Computed values

We ran HSE06 on the (001) facet of IrSiTa (Pnma) (3.6 Å thick film) and found that its calculated energy gap is 0.00 eV.

When a neutral vacant cesium site in CsRbTe (F4̄3m) (24-atom simulation cell) is calculated with SOGGA, the net spin magnetization integrated over the cell is 0.999 μB and the maximum spin magnetic moment on a single atom is 0.068 μB.

When Cu₂La₃Zn₇ (C2/m) is calculated with MACE-MPA-0 (machine-learned potential), the lowest ω_opt(Γ) (< 0 if imaginary) is 61.56 1/cm.

When AlCuGa (P4/nmm) is calculated with r²SCAN, the E_form is -0.16 eV per atom.

We ran PET-OMAD-S (machine-learned potential) on Hf₃Y₄ (I4/mmm) and found that its volume is 26.2 Å³/atom.

When CrGa₂S₄ (P3̄m1) is calculated with sX-LDA, the calculated energy gap is 0.00 eV.

We ran HSE06 on S substituting for Se in YScSe2 (R-3m) (1 in 14) and found that its substitutional energy is -0.80 eV.

We ran HISS on chalcopyrite AgInSe₂ and found that its calculated maximum gap around the Fermi energy is 1.451 eV and its calculated occupied-unoccupied gap is 1.451 eV. As measured, it has a band gap of 1.2 eV (polycrystal, 295 K, optical transmittance).

We ran LDA on Sn substituting for Ga (next to 8 Ga and 4 Mg) in MgGa6Al (P4/mmm) (16.7% Sn) and found that its average DOS within approximately ±0.4 eV of the Fermi level is 0.379 states/eV per atom.

We ran PBEsol+DMFT on silver on the manganese site in Bi₂MnS₄ (I4₁/amd) (site fraction 1/4) and found that its max. long-lived d moment (PM state) is 4.657 μB and its instantaneous d-shell moment (maximum over sites) is 4.696 μB.

When Ge₆HfSi₂TiW₂ (C2) is calculated with PET-OMat-S (machine-learned potential), the volume is 15.7 Å³/atom.

We ran PBEsol+DMFT on Co₂CuNi (R3m) and found that its max. long-lived d moment (PM state) is 0.772 μB, its instantaneous d-shell moment (maximum over sites) is 1.606 μB and its ratio of the quasiparticle effective mass to the band mass is 2.131.